Computed values

1. Cu3Ti-type Cu$_3$Sn: r²SCAN a 4.280 angstrom, unit-cell edge length b 5.477 angstrom, lattice parameter c 4.788 angstrom, theoretical density 9.153 g/cc, mean nearest-neighbor separation 2.609 angstrom; vs experimental value: a = 4.32, b = 5.49, c = 4.74 Å (diffraction, on the paper's own axes), density = 8.9 g/cm³ (orthorhombic Cu3Ti type)
2. HgMgSe$_2$ (space group P3m1): HSE06 E$_f$ -0.86 eV/atom
3. Zn5S4Te (space group P3m1), -2% uniaxial strain along [1-100]: MGGAC theoretical smallest direct gap 1.057 eV
4. ScAlN2 (space group Pmc21): PBEsol a 3.397 angstrom, unit-cell edge length b 6.102 angstrom, lattice parameter c 4.517 angstrom, theoretical density 3.546 g/cc, mean nearest-neighbor separation 1.937 angstrom, shortest bond length from Al to its first coordination sphere 1.872 angstrom
5. InAl2As2Bi (space group P3m1): SevenNet-0 (machine-learned potential) volume 28.7 A^3/atom
6. In$_{4}$CaSrO$_{8}$ (space group F$\bar{4}$3m), lattice fixed to that of SrCaSc$_{4}$O$_{8}$: r2SCAN+D3(BJ)-ATM ε$_s$ 8.4
7. In$_2$ZrF$_6$ (space group C2/m), uniaxial strain ε = -1% along [100]: HISS theoretical energy gap 3.57 eV
8. MgCdHg$_2$Te$_4$ (space group Pm): r2SCAN+D3(BJ)-ATM effective mass of electrons 0.07 m0
9. Li3SbSe2S2 (space group Fmm2): PBEsol volume 22.9 A^3/atom
10. YGeS (space group P4/nmm): AM05+U density of states within about 0.2 eV of the Fermi energy 0.335 states/eV per atom
11. AlSiCN (space group P3m1): PET-OMat-S (machine-learned potential) E$_f$ -0.82 eV/atom
12. RbRhO$_2$ (space group R$\bar{3}$m): PBEsol (remark: without LO-TO splitting) highest-frequency Γ mode without LO–TO splitting 497 cm⁻¹
13. Ir$_2$GeSb (space group Pmc2$_1$): PET-OMAD-S (machine-learned potential) volume 17.1 A^3/atom
14. Hf2N2S (space group I4/mmm): PBEsol E$_f$ -1.62 eV/atom
15. TaNb2S6H3 (space group Cm): rVV10 (remark: doubtful) effective mass of electrons 0.66 m0
16. ZrNiZnAl (space group P$\bar{3}$m1): PBEsol+DMFT max. long-lived d moment (PM state) 0.077 Bohr magnetons, largest instantaneous d-shell moment m$_{inst}$ 1.014 Bohr magnetons, effective mass enhancement 1.140